(100) Ir$_{2}$NiSi$_{6}$ surface [I4/mmm], slab thickness = 5.9 Å by vdW-DF-cx (remark: doubtful: it includes the strain energy of another functional's geometry) → surface formation energy 1.78 J/m^2
Sn$_{2}$GeSeTe$_{2}$ [P3m1], neutral Sn vacancy (VSn) (next to 6 Te), 24-atom cell, μ$_{i}$ = μ$_{i}$(pure element) by DFT (LDA) (remark: doubtful) → defect formation enthalpy ΔH$_{f}$ 0.73 eV
(001) rock-salt ZrC surface [Fm$\bar{3}$m], slab thickness = 14.0 Å by rSCAN (remark: doubtful: it includes the strain energy of another functional's geometry) → surface formation energy 1.69 J/m^2; vs measured: ZrC (Fm-3m): mean surface energy = 0.9 J/m²
Cd$_{2}$Zn$_{4}$S$_{3}$Te$_{3}$ [Cm], Hg atom occupying a Cd lattice site (HgCd) (next to 2 S and 2 Te), substituted fraction x = 1/6 by PBE+D3 → theoretical widest band gap in the vicinity of the Fermi level 0.682 eV, theoretical E$_{gap}$ (HOMO-LUMO) 0.682 eV
β-SbO2 [C2/c], (001) surface, 11.7 Å film by DFT-PBEsol → mean nearest-neighbour distance 1.980 Å, slab thickness between the outermost nuclei 11.62 Å, minimum atomic pair distance r$_{min}$ 1.932 Å
VNbO$_{4}$ [Pmma], neutral O vacancy (Vac$_\text{O}$) (next to 1 Nb and 2 V), simulation box of 24 atoms by DFT-r2SCAN → DOS within ~0.4 eV of E$_{F}$ 0.333 states/eV per atom, spin polarization P close to the Fermi level 53.83 %, total spin moment per cell 6.775 μ_B, maximum spin magnetic moment on a single atom 1.310 μ_B
WMoS3Se, Sc substituting for Mo in a sheet, 25% Sc by SCAN (remark: doubtful) → total spin moment per cell 0.999 μ_B, maximum spin magnetic moment on a single atom 0.361 μ_B
InP [I$\bar{4}$m2], Pb atom occupying an In lattice site (PbIn), -0.5% biaxial strain in the (001) plane, 1/16 doping by PBE0 (remark: doubtful: the step to a band edge, which was taken from another method's bands, may not hold here) → theoretical E$_{gap}$ (HOMO-LUMO) 0.424 eV
tetragonal WO3 [P4/ncc], neutral H interstitial, 32-atom cell, W-rich by DFT-PBEsol → defect formation enthalpy ΔH$_{f}$ -0.63 eV
LiCuO [Cmme], neutral Li antisite on the Cu site (LiCu), 24-atom cell, μ$_{i}$ = μ$_{i}$(pure element) by DFT-PBE → defect formation enthalpy ΔH$_{f}$ -1.67 eV
Sr$_{3}$In [Fm$\bar{3}$m] by RPBE → theoretical band-gap energy 0.00 eV
GeSi$_{2}$N$_{4}$ [Pm], neutral interstitial Ge (Ge$_\text{i}$), 42-atom cell, μ$_{i}$ = μ$_{i}$(pure element) by DFT-r2SCAN (remark: doubtful: it includes the strain energy of another functional's geometry) → defect formation enthalpy ΔH$_{f}$ 5.86 eV
(110) NiSi$_{2}$ surface [Fm$\bar{3}$m], slab thickness = 7.6 Å by DFT-PBEsol → surface formation energy 1.34 J/m^2
(110) NiCuAl$_{2}$ surface [P4/mmm], slab thickness = 8.2 Å by DFT-PBE → work function 4.70 eV
BiSbS$_{3}$ [R3m], two-dimensional (2D) nanosheet, 1L by PBE+D3(BJ) → E$_{f}$ -0.35 eV per atom
Hg5Se4Te [I-4m2], (100) surface, 6.6 Å film by PBEsol+D3 → EA 4.28 eV
(11$\bar{2}$0) FeNiAs$_{4}$ surface [R$\bar{3}$m], slab thickness = 4.1 Å by DFT (LDA) (remark: doubtful) → DOS within ~0.2 eV of E$_{F}$ 0.800 states/eV per atom
Zr2Ir [I4/mcm], neutral Zr-on-Ir antisite, 24-atom cell by DFT-r2SCAN → DOS within ~0.4 eV of E$_{F}$ 1.041 states/eV per atom
(001) Ta$_{2}$C surface [Fd$\bar{3}$m], slab thickness = 8.8 Å by DFT (LDA) (remark: doubtful: it includes the strain energy of another functional's geometry) → surface formation energy 2.72 J/m^2
(100) HfSiO$_{4}$ surface [Pmn2$_{1}$], slab thickness = 6.0 Å by revPBE → EA 2.84 eV
(10$\bar{1}$1) CdAl$_{4}$ surface [R$\bar{3}$m], slab thickness = 5.0 Å by SevenNet-0 (machine-learned potential) → surface formation energy 0.58 J/m^2
ordered Sn$_{0.125}$Ge$_{0.875}$ [Pmm2], Bi atom occupying a Sn lattice site (BiSn), substituted fraction x = 1/4 by MACE-MPA-0 (machine-learned potential) → substitution energy 0.60 eV
MnVO$_{4}$ [Cmmm], Ti atom occupying a vanadium lattice site (Ti$_\text{V}$), doped with 25% titanium by DFT-PBEsol → lattice constant a 6.305 Å, unit-cell edge length b 6.345 Å, unit cell dimension c 2.830 Å, average distance from the dopant site to its 6 nearest neighbors 1.938 Å, relative change in volume per atom 1.206 %
(001) Sc$_{2}$GaN$_{3}$ surface [I4/mmm], slab thickness = 19.7 Å by DFT-HSE06 → EA 2.73 eV
Na$_{3}$BN$_{2}$ [P2$_{1}$/c], neutral Na vacancy (VNa) (11-fold site), 24-atom cell, μ$_{i}$ = μ$_{i}$(pure element) by MACE-MPA-0 (machine-learned potential) → defect formation enthalpy ΔH$_{f}$ 0.48 eV
alpha-Si$_{3}$N$_{4}$, C atom occupying a N lattice site (CN) (site 4 of 4), substituted fraction x = 1/16 by PBE0@PBE → theoretical E$_{gap}$ (HOMO-LUMO) 3.280 eV, maximum spin magnetic moment on a single atom 0.230 μ_B
(11$\bar{2}$0) rhombohedral Sb surface [R$\bar{3}$m], slab thickness = 6.6 Å by DFT-r2SCAN → valence band maximum below the vacuum level 4.83 eV
BaS, (110)-oriented film, approx. thickness 11 Å, Pb instead of the outermost Ba by PW91 → theoretical minimum direct energy gap 0.619 eV
MgH$_{2}$MoO$_{5}$ [P$\bar{1}$] by DFT-PBE → volume per atom 12.2 Å3/atom; vs measured: volume = 11.79 Å³/atom (diffraction)
(0001) LiHg$_{3}$ surface [P6$_{3}$/mmc], slab thickness = 4.8 Å by DFT-r2SCAN → work function 3.74 eV
NbOI2 [C2], sheet, 1 layer by HSE06@PBE → theoretical band-gap energy 1.71 eV; vs measured: NbOI2 (C2): optical gap = 1.74 eV (nanostructure, 100 nm, optical absorption)
CoPt2Cu [Pmmm] by DFT-PBEsol → volume per atom 13.1 Å3/atom